Task: estimate the DFT (PBEsol) result for orthorhombic Nb1 O4 V1 [Cmmm, orthorhombic].
Answer: total magnetic moment per atom 0.30 μB/atom

Task: estimate the MS2 result for 2H-carborundum.
Answer: volume per atom 10.4 Å^3/atom
When it is measured, the volume is 10.34 Å³/atom (diffraction).

Q: What does DFT (PBEsol) give for trigonal Al1 In1 N2 [P3m1, trigonal] (uniaxial strain ε = -3% along [0001]) (remark: without LO-TO splitting)?
A: The ω_max(Γ) is 728 cm^-1.

Q: What does DFT (PBEsol) give for cubic Cu3 Ni1 [Pm-3m, cubic]?
A: The DOS within ~0.2 eV of EF is 0.551 states/eV per atom and the average Fermi velocity is 4.334 10⁵ m/s.

Task: estimate the MACE-MPA-0 (machine-learned potential) result for cubic Mg7 Zr1 [Fm-3m, cubic].
Answer: incompressibility 42 GPa

Q: What does revTPSS give for SnHg2Zn2S5 [Imm2]?
A: The electron band mass is 0.33 mₑ.

Q: What does DFT (PBEsol) give for rock-salt HfN [Fm-3m]?
A: The lattice parameter a is 4.501 angstrom, the density ρ is 14.02 g/cm^3, the mean nearest-neighbour distance is 2.251 angstrom and the minimum Hf–neighbor distance d_min is 2.251 angstrom.
In the lab, it shows a = 4.51 Å (cubic, powder) and a density of 13.84 g/cm³ (fcc, theoretical density).

Task: estimate the DFT (PBE) result for cubic cesium hexachlororhenate(IV) [Fm-3m, cubic].
Answer: largest single-site spin moment (m_max) 2.477 μ_B